DFT results

With HSE06 hybrid DFT, we obtain for HfZr3O8 (P422) a ΔEf of -3.6 eV per atom.
Calculations on La6CoSn2 (P-62m) with DFT (PBEsol) yield a ΔEf of -0.5 eV per atom.
With N12, we obtain for LaAu₂Ag₂ (I4/mmm, no. 139) a ΔEf of -0.4 eV per atom.
With DFT-LDA, we obtain for TiNiAg (I4mm) (remark: doubtful: it includes the strain energy of another functional's geometry) a ΔEf of -0.2 eV per atom.
With DFT (PBEsol), we obtain for NiB (Pnma, no. 62) a ΔEf of -0.3 eV per atom. Experiment gives NiB (Cmcm) a formation enthalpy of -46 kJ/mol (quoted from thermochemical reference data).
With PET-OMAD-S (machine-learned potential), we obtain for Ga2STe2 (Imm2) a ΔEf of -0.4 eV per atom.
With DFT (PBEsol), we obtain for Y₂PdAs₂ (P6₃mc, no. 186) a ΔEf of -1.4 eV per atom.
With r²SCAN+SOC, we obtain for Ca₆PdAu₅ (Cmmm, no. 65) (remark: doubtful: it includes the strain energy of another functional's geometry) a ΔEf of -0.8 eV per atom.
Calculations on Al₂SiSe (I4̄2d, no. 122) with RPA@r²SCAN yield a ΔEf of -0.5 eV per atom.
With r2SCAN meta-GGA, we obtain for Zr₃InC (Pm3̄m, no. 221) a ΔEf of -0.7 eV per atom.
Calculations on Co2Pt2Ni3 (C2/m) with HSE06 hybrid DFT (remark: doubtful: it includes the strain energy of another functional's geometry) yield a ΔEf of -0.2 eV per atom.
Calculations on Cs₃Rb₂CuSb₂ (R3̄m, no. 166) with BLYP yield a ΔEf of -0.5 eV per atom.
With HSE06 hybrid DFT, we obtain for Zr₆SnBi₂ (P6̄2m, no. 189) (remark: doubtful: it includes the strain energy of another functional's geometry) a ΔEf of -0.5 eV per atom.
With r2SCAN meta-GGA, we obtain for Mg₂GaPN₄ (Pmn2₁, no. 31) a ΔEf of -1.0 eV per atom.
With DFT (PBEsol), we obtain for RaCrS₂ (P4/nmm, no. 129) a ΔEf of -1.3 eV per atom.
With PET-MAD-S 1.6 (machine-learned potential), we obtain for Cd₂GeSe₄ (I4̄2m, no. 121) a ΔEf of -0.6 eV per atom.
Calculations on CdSn₄Te₅ (I4/m, no. 87) with PET-OMAD-S (machine-learned potential) yield a ΔEf of -0.3 eV per atom.
With r2SCAN meta-GGA, we obtain for Pt2CoNi4Al7 (Pm) a ΔEf of -0.8 eV per atom.
With PET-MAD-S 1.6 (machine-learned potential), we obtain for MgLuScB₆ (P6̄m2, no. 187) a ΔEf of -0.6 eV per atom.
With BEEF-vdW, we obtain for Au8Ga2Sb (C2/m) (remark: doubtful: it includes the strain energy of another functional's geometry) a ΔEf of 0.0 eV per atom.
Calculations on Pb2Sn2Te3S (P4/mmm) with MS1 yield a ΔEf of -0.3 eV per atom.
With PET-MAD-S 1.6+D3(BJ) (machine-learned potential), we obtain for an ultrathin sheet of SnPtS₂Se₂ (Cm, no. 8) (1L) a ΔEf of -0.4 eV per atom.
Calculations on Ag₈P (I4/mmm, no. 139) with DFT (PBEsol) yield a ΔEf of 0.1 eV per atom.
Calculations on a sheet of Hf3S2SeTe3 (P31m) (1 layer) with DFT-LDA (remark: doubtful: it includes the strain energy of another functional's geometry) yield a ΔEf of -1.1 eV per atom.